D022 NbAl3 [I4/mmm, #139], ruthenium-on-niobium substitution, sublattice concentration 1/9 / MS2 (remark: doubtful: it includes the strain energy of another functional's geometry) / substitution energy: 0.72 eV
IrO2 [P42/mnm], Te substituting for Ir, 1 in 16 / LDA / density of states within about 0.4 eV of the Fermi level: 0.462 states/eV per atom
tetragonal HfTaC2 (hafnium tantalum carbide) [P4/nmm, #129], (100)-oriented surface, 4.8 Å thick layer / HSE12s / work function: 3.80 eV
cubic Co6BSn2 [Fm-3m, #225], (111)-oriented surface, 4.3 Å thick layer / PBEsol (remark: doubtful) / spin polarisation near the Fermi level: -62.81 %
CuMoO4-III / PET-OMat-S (machine-learned potential) (remark: not the ground state) / volume: 11.8 Å³/atom; vs experimental value: volume = 11.13 Å³/atom (diffraction)
tetragonal Ag3AsS4 [I-42m, #121], (100)-oriented surface, 14.1 Å thick layer / PBEsol / electron affinity: 5.16 eV
orthorhombic Sc2InN (scandium indium nitride) [Cmcm, #63] / PET-OMAD-S (machine-learned potential) / bulk modulus: 101 GPa
hexagonal intermetallic LaNi4Au [P-6m2, #187], neutral nickel vacancy defect (8-fold site), 36-atom cell, chemical potentials of the pure elements / PET-OMat-S (machine-learned potential) / formation energy: 1.07 eV
tetragonal ordered Mg0.25Zn0.75O [I4/mmm, #139], (100)-oriented surface, 4.3 Å thick layer / PBEsol / ionization energy: 4.95 eV
MoB-type WB, (100)-oriented surface, 6.2 Å thick layer / HSEsol (remark: doubtful: it includes the strain energy of another functional's geometry) / surface energy: 4.23 J/m2
rock-salt TaC [Fm-3m, #225], palladium-on-tantalum substitution, sublattice concentration 1/16 / PBEsol / density of states within about 0.4 eV of the Fermi level: 0.375 states/eV per atom
trigonal HfZrTaS6 (hafnium zirconium tantalum sulfide) [P312, #149], ultrathin sheet, 1-layer-thick film / vdW-DF-cx / density of states within about 0.2 eV of the Fermi level: 0.429 states/eV per atom
Ti3Te5 [P-1], neutral Ti vacancy (site 4 of 4), 32-atom cell, Te-rich / PBEsol / formation energy: 0.58 eV
tetragonal intermetallic Y3Au2Zn [P4/mmm, #123] / HSE06 (remark: doubtful: it includes the strain energy of another functional's geometry) / formation energy: -0.73 eV/atom
tetragonal ordered Zr0.25Ti0.75NH [I4mm, #107] / PBEsol (remark: doubtful: the cell and its end members may not have kept one structure) / energy of mixing from ZrNH and TiNH in the P4/nmm structure: 14.24 meV/atom
BaPd2Al5 [Immm], (010) surface, 18.3 Å film / BEEF-vdW (remark: doubtful: it includes the strain energy of another functional's geometry) / surface energy: 1.16 J/m2
monoclinic Al2YBiO6 (aluminum yttrium bismuth oxide) [Cm, #8] / r2SCAN / formation energy: -2.88 eV/atom
Ge3Si [I-42d] / LDA (remark: doubtful: it includes the strain energy of another functional's geometry) / formation energy: 0.02 eV/atom
orthorhombic Bi2OS2 [Cmc21, #36], neutral sulfur vacancy defect (3-fold site), 30-atom cell, chemical potentials of the pure elements / MACE-MPA-0 (machine-learned potential) (remark: doubtful: it relaxed to a cell whose proportions differ from the given one's by over 8%) / formation energy: 1.70 eV
Ta3CSe3, neutral tantalum vacancy defect in a sheet, cell size N_atoms = 28 / BEEF-vdW (remark: doubtful) / work function: 5.18 eV
AgCu2Al2 [P4/mbm], neutral Cu vacancy, 40-atom cell / r2SCAN / density of states within about 0.4 eV of the Fermi level: 0.235 states/eV per atom
monoclinic Ca2AlBiO6 (calcium aluminum bismuth oxide) [P21/c, #14] / r2SCAN0 / calculated gap between filled and empty levels: 4.264 eV
CaAu5Ge2 [Immm] / HSE06 / density of states within about 0.4 eV of the Fermi level: 0.270 states/eV per atom
monoclinic Cd2ZnS2Te [Cm, #8], (010)-oriented surface, 6.2 Å thick layer / PBEsol / electron affinity: 3.85 eV
ε-InSe, manganese-on-indium substitution (site 1 of 2), sublattice concentration 1/16 / HSE06+D3(BJ) / calculated widest gap near the Fermi level: 0.609 eV / calculated gap between filled and empty levels: 0.083 eV / net spin moment of the cell: 4 μB / largest spin moment on one atom: 4.337 μB; vs experimental value: undoped InSe (P-6m2): band gap = 1.31 eV (4 K, near-band-edge photoluminescence peak)
HfTa2Se6 [C2/m] / HSE06+D3(BJ) / density of states within about 0.2 eV of the Fermi level: 0.400 states/eV per atom
cubic ordered PuSe0.75S0.25 [Pm-3m, #221] / r2SCAN / density of states within about 0.4 eV of the Fermi level: 1.192 states/eV per atom / spin polarisation near the Fermi level: 79.60 % / shear modulus (Hill average): 41.17 GPa / Young's modulus (Hill average): 101.5 GPa / highest zone-centre vibration of the computed cell: 203.2 cm⁻¹ / largest spin moment on one atom: 5.191 μB
monoclinic Ti6VFe2Pt3N3 [C2/m, #12] / MACE-MPA-0 (machine-learned potential) / volume: 12.8 Å³/atom
SrMgAg5 [I-4m2], (100) surface, 7.2 Å film / MS-B86bl (remark: doubtful: it includes the strain energy of another functional's geometry) / surface energy: 0.81 J/m2
rhombohedral Ti3AgTe6 (titanium silver telluride) [R-3, #148], (11-20)-oriented surface, 6.6 Å thick layer / r2SCAN / calculated band gap: 0.00 eV
Ti2Ag [I4/mmm], Zn substituting for Ti, 1 in 18 / PBEsol / lattice constant a: 2.884 Å / lattice constant c: 11.89 Å / mean distance from the doped site to its 12 nearest neighbours: 2.830 Å / change in volume per atom: -0.652 %
X2-Y2SiO5 / MACE-MPA-0 (machine-learned potential) / formation energy: -3.52 eV/atom; vs experimental value: formation enthalpy = -2868 kJ/mol (high-temperature drop solution calorimetry)